Sr2RhGa (11-20) in R3m, film 6.4 angstroms in thickness
functional: r2SCAN meta-GGA
work function: 2.90 eV

C14 Laves phase ScTc2 in P63/mmc
functional: HSE06 hybrid DFT
calculated band gap: 0.00 eV
experiment: band gap = 0 eV (a metal, no gap)

Sn4SbP2 in R-3m, Bi on the Sn site (6-fold site), substituted fraction x = 1/16
functional: HSE06 hybrid DFT
remark: doubtful: it includes the strain energy of another functional's geometry
substitution energy: 0.11 eV

Zn3SSeTe in Imm2
functional: OFR2
remark: doubtful: it includes the strain energy of another functional's geometry
energy of formation: -0.67 eV per atom

γ-InSe in R3m, sheet, 1 layer
functional: PBEsol+D3(BJ)
ionization potential: 5.97 eV

Ni2CuIn (100) in I-4m2, film 9.3 angstroms in thickness
functional: BLYP
remark: doubtful: it includes the strain energy of another functional's geometry
surface energy: 0.81 J/m²

Au3SnSb2 in Fmmm
functional: HISS
volume: 23.1 Å³ per atom

Ag3CuAl2, (110) film, ca. 9 Å thick, in the ordered crystal's own setting, outermost Ag sites occupied by Ir
functional: r2SCAN meta-GGA
work function: 4.65 eV